DFT results

* ordered AgBr0.2I0.8 (I4/mmm, #139), +1% biaxial strain in the (110) plane: DFT (r2SCAN) energy relative to the unstrained cell 0.938 meV/atom, mean in-plane stress, positive in tension 0.522 GPa
* SnYLa2 (P4/mmm, #123): SCAN+rVV10 density of states within about 0.2 eV of the Fermi level 1.159 states/eV per atom, mean Fermi velocity 3.254 10⁵ m/s
* SnIrRuMg (F-43m, #216): PET-OMat-S (machine-learned potential) energy of formation -0.27 eV per atom
* ScKS2 (P-3m1, #164): hybrid DFT (HSE06) density 2.639 g/cm³, mean distance to the nearest neighbour 2.756 Å, lattice constant a 3.803 Å, lattice constant c 7.442 Å, mean distance from the Sc site to its 6 nearest neighbours 2.614 Å
* ordered Al0.75In0.25Se (Pm-3m, #221), -0.8% uniaxial strain along [110]: PET-MAD-S 1.6 (machine-learned potential) lowest optical phonon at the zone centre (negative if imaginary) 53.63 cm⁻¹
* TaAlBa2O6 (P4/mmm, #123): DFT (LDA) (remark: doubtful) hole mass (harmonic mean over directions) 1.374 m_e
* ScSbNi2O6 (R3, #146): hybrid DFT (HSE06) (remark: not the ground state) largest spin moment on one atom 1.743 μB [expt.: ordered moment 1.72 μB (for Ni, 4 K, neutron powder diffraction)]
* AlWS4 (C2/m, #12): DFT (r2SCAN) mean distance from Al to its 5 nearest neighbours 2.343 Å
* ordered TlI0.5Cl0.5 (Pm, #6): optPBE-vdW calculated band gap 1.71 eV
* TiCaB4 (P6/mmm, #191): WC volume 10.0 Å³ per atom
* β′-AlNi2Ti: DFT (r2SCAN) (remark: without LO-TO splitting) top optical phonon 331 cm⁻¹
* In2Al2NSb3 (Amm2): DFT (r2SCAN) energy of formation -0.14 eV per atom